[LDA (VWN)] MoPd4 [I4/m], +3% biaxial strain in the (001) plane, other dimensions held: density of states within about 0.2 eV of the Fermi level = 0.872 states/eV per atom
[BEEF-vdW] CaCo2Si2 [I4/mmm], +2.4% biaxial strain in the (001) plane, other dimensions held: density of states within about 0.2 eV of the Fermi level = 0.564 states/eV per atom, energy relative to the unstrained cell = 14.67 meV/atom, mean in-plane stress, positive in tension = 6.087 GPa
[optPBE-vdW] TiMnAu₄ [C2/m, no. 12]: density of states within about 0.2 eV of the Fermi level = 0.541 states/eV per atom, spin polarisation near the Fermi level = 24.61 %, largest spin moment on one atom = 3.965 μB
[vdW-DF2] LaYSbC₂ [I4mm, no. 107] (remark: doubtful): density of states within about 0.2 eV of the Fermi level = 0.501 states/eV per atom
[HSE06 hybrid DFT] CaPdAg₄ [F4̄3m, no. 216]: density of states within about 0.2 eV of the Fermi level = 0.246 states/eV per atom, shear modulus (Hill average) = 29.93 GPa, Young's modulus (Hill average) = 79.29 GPa, elastic constant C11 = 108.7 GPa, elastic constant C12 = 58.61 GPa, elastic constant C44 = 33.71 GPa
[HSE06 hybrid DFT] kotulskite (PdTe) [P63/mmc], +0.5% biaxial strain in the (0001) plane: density of states within about 0.2 eV of the Fermi level = 0.395 states/eV per atom, mean Fermi velocity = 6.848 10⁵ m/s, energy relative to the unstrained cell = 0.611 meV/atom, mean in-plane stress, positive in tension = 0.902 GPa
[DFT-LDA] Ta8Pd [I4/mmm], at 3 GPa: density of states within about 0.2 eV of the Fermi level = 0.771 states/eV per atom
[BEEF-vdW] MoTa₂VC₃ [R3m, no. 160]: density of states within about 0.2 eV of the Fermi level = 0.485 states/eV per atom
[DFT (PBEsol)] CaAlF₆ [Fm3̄m, no. 225], uniaxially strained by +1.5% along [111], zero transverse strain: density of states within about 0.2 eV of the Fermi level = 1.401 states/eV per atom, energy relative to the unstrained cell = 0.865 meV/atom, uniaxial stress, positive in tension = 1.014 GPa
[DFT-LDA] LaRh₂B₂C [I4/mmm, no. 139]: density of states within about 0.2 eV of the Fermi level = 0.375 states/eV per atom
[rSCAN] Na3Au2I [P4/mmm]: density of states within about 0.2 eV of the Fermi level = 0.121 states/eV per atom
[r2SCAN meta-GGA] fluorite-type lanthanum dihydride [Fm3̄m, no. 225], under biaxial strain of +3% in the (110) plane, other dimensions fixed: density of states within about 0.2 eV of the Fermi level = 0.322 states/eV per atom, mean Fermi velocity = 5.123 10⁵ m/s, Drude plasma energy (mean over directions) = 3.808 eV, resistivity times mean free path, ρλ (mean over directions) = 18.13 10⁻¹⁶ Ω m², energy relative to the unstrained cell = 12.81 meV/atom, mean in-plane stress, positive in tension = 4.224 GPa [expt.: LaH2 (Fm-3m): plasma energy 3.88 eV (film, ellipsometry)]
[DFT-LDA] LaZnSi [P6̄m2, no. 187], (0001) plane strained biaxially by +3%: density of states within about 0.2 eV of the Fermi level = 0.873 states/eV per atom, mean Fermi velocity = 2.810 10⁵ m/s, energy relative to the unstrained cell = 21.60 meV/atom, mean in-plane stress, positive in tension = 5.295 GPa
[DFT (PBEsol)] Rh₂In₂Sn [P3̄m1, no. 164]: density of states within about 0.2 eV of the Fermi level = 0.435 states/eV per atom, shear modulus (Hill average) = 54.47 GPa, Young's modulus (Hill average) = 144.3 GPa, elastic constant C11 = 207.2 GPa, elastic constant C12 = 105.5 GPa, elastic constant C13 = 95.31 GPa
[DFT-LDA] ZrAl3-type Pd₃In: density of states within about 0.2 eV of the Fermi level = 0.415 states/eV per atom
[rSCAN] MnP-type nickel monosilicide, (100) plane strained biaxially by +1% (remark: doubtful): density of states within about 0.2 eV of the Fermi level = 0.243 states/eV per atom
[r2SCAN meta-GGA] MnAu5 [P-62m]: density of states within about 0.2 eV of the Fermi level = 0.334 states/eV per atom, spin polarisation near the Fermi level = -19.51 %, largest spin moment on one atom = 4.436 μB
[DFT (PBEsol)] CoNiCuSn₂ [P3m1, no. 156], (112̄0) plane strained biaxially by +2%: density of states within about 0.2 eV of the Fermi level = 0.581 states/eV per atom, energy relative to the unstrained cell = 8.243 meV/atom, mean in-plane stress, positive in tension = 4.099 GPa
[MS0] CaTaP₂ [R3̄m, no. 166]: density of states within about 0.2 eV of the Fermi level = 0.496 states/eV per atom, mean Fermi velocity = 4.522 10⁵ m/s
[WC] ZrW₂Mo₂C₅ [P3m1, no. 156], lattice parameters set to TaW₂Mo₂C₅ values: density of states within about 0.2 eV of the Fermi level = 0.371 states/eV per atom
[HSE06 hybrid DFT] CaScCu2Al2 [P-3m1]: density of states within about 0.2 eV of the Fermi level = 0.376 states/eV per atom, shear modulus (Hill average) = 42.04 GPa, Young's modulus (Hill average) = 102.7 GPa, elastic constant C11 = 157.9 GPa, elastic constant C12 = 47.56 GPa, elastic constant C13 = 19.39 GPa
[LDA (VWN)] Mn₂CrSn [F4̄3m, no. 216]: density of states within about 0.2 eV of the Fermi level = 1.896 states/eV per atom, mean Fermi velocity = 1.364 10⁵ m/s, spin polarisation near the Fermi level = -18.68 %, largest spin moment on one atom = 3.120 μB
[HSE06 hybrid DFT] AuSn₂ [Pnnm, no. 58], (010) plane strained biaxially by +1.5%: density of states within about 0.2 eV of the Fermi level = 0.288 states/eV per atom, mean in-plane stress, positive in tension = 1.646 GPa
[HISS] YMoGe [P4/nmm, no. 129], lattice parameters set to YTaGe values: density of states within about 0.2 eV of the Fermi level = 0.414 states/eV per atom, spin polarisation near the Fermi level = -47.13 %, largest spin moment on one atom = 0.227 μB